{"compound": "Mg3Nb2", "space_group": "R-3m", "method": "r2SCAN+SOC", "calculated electronic band gap [eV]": 0.00}
{"compound": "MoN2", "space_group": "P-6m2", "system": "+2.25% biaxial strain in the (0001) plane, other dimensions held", "method": "HSE", "calculated electronic band gap [eV]": 1.19}
{"compound": "KVBr6", "space_group": "F-43m", "method": "HSE", "calculated electronic band gap [eV]": 1.29}
{"compound": "VNi2Si2", "space_group": "I4/mmm", "system": "on the lattice of TaNi2Si2", "method": "r²SCAN", "calculated electronic band gap [eV]": 0.00}
{"compound": "post-perovskite MgGeO3", "space_group": "Cmcm", "experimental value": "MgGeO3 (Pbca): optical gap = 5.68 eV (polycrystal, 295 K, diffuse reflectance)", "method": "HSE", "calculated electronic band gap [eV]": 4.73}
{"compound": "In3GaTeS3", "space_group": "Pm", "system": "+1.5% biaxial strain in the (001) plane, other dimensions held", "method": "HSE", "calculated electronic band gap [eV]": 1.87}
{"compound": "Na2InI3", "space_group": "Immm", "method": "HSE", "calculated electronic band gap [eV]": 2.93}
{"compound": "Sc2AlN3", "space_group": "P2/m", "method": "HSE", "calculated electronic band gap [eV]": 1.43}